Li2TlGaSe4 (space group I-4) by HISS => calculated smallest valence-to-conduction band gap at the same k-point 2.495 eV
monoclinic Rb2ZrClI3Br2 (space group Cm, No. 8), uniaxial strain ∥ [001]: +2% by HISS => calculated smallest valence-to-conduction band gap at the same k-point 3.381 eV, energy relative to the unstrained structure 0.615 meV/atom, stress along the uniaxial loading direction (positive for tension) 0.225 GPa
cubic Ba2InPO6 (space group Fm-3m, No. 225) by DFT-PBEsol => calculated smallest valence-to-conduction band gap at the same k-point 0.611 eV
antifluorite Li2S (space group Fm-3m, No. 225) by DFT-HSE06 => calculated smallest valence-to-conduction band gap at the same k-point 5.358 eV
As3AlN4 (space group R3m) by DFT-HSE06 => calculated smallest valence-to-conduction band gap at the same k-point 0.890 eV
rhombohedral In4GaAsP4 (space group R3m, No. 160) by DFT-PBEsol (remark: doubtful: the gap is so narrow that the bands may be crossed or inverted) => calculated smallest valence-to-conduction band gap at the same k-point 0.112 eV
monoclinic Sr2ZrTiO6 (space group C2/m, No. 12), (001) plane strained biaxially by -1.6% by PBE0 => calculated smallest valence-to-conduction band gap at the same k-point 5.031 eV
trigonal Sn3SeS5 (space group P3m1, No. 156), (0001) plane strained biaxially by +1.5% by DFT (LDA) => calculated smallest valence-to-conduction band gap at the same k-point 1.001 eV
tetragonal BeTe (space group P42/mnm, No. 136), at 2 GPa by GLLB-SC => calculated smallest valence-to-conduction band gap at the same k-point 3.269 eV; vs expt.: BeTe (F-43m) at ambient pressure: smallest direct gap 4.1 eV (298 K)
tetragonal MgScNO (space group P4/mmm, No. 123) by DFT-HSE06 => calculated smallest valence-to-conduction band gap at the same k-point 2.023 eV
trigonal Th2NAsO (space group P3m1, No. 156), (0001) plane strained biaxially by +1.5% by DFT-HSE06 => calculated smallest valence-to-conduction band gap at the same k-point 1.864 eV
tetragonal Ga2AlP2Bi (space group I-4m2, No. 119), same cell size and shape as Ga2AlP2Sb by r2SCAN0 => calculated smallest valence-to-conduction band gap at the same k-point 1.498 eV
tetragonal SrWS4 (space group I41/a, No. 88) by vdW-DF2 => calculated smallest valence-to-conduction band gap at the same k-point 1.155 eV
monoclinic ZnWO4 (space group P2/c, No. 13), uniaxial ε_[001] = +2.4%, ε⊥ = 0 by DD-r2SCANH => calculated smallest valence-to-conduction band gap at the same k-point 5.042 eV
orthorhombic Cu2SiS3 (space group Cmc21, No. 36) by HISS => calculated smallest valence-to-conduction band gap at the same k-point 3.141 eV; vs expt.: Cu2SiS3 (Cc): band gap 2.56 eV (powder)
CdBeSSe (space group P3m1) by AK13 => calculated smallest valence-to-conduction band gap at the same k-point 2.262 eV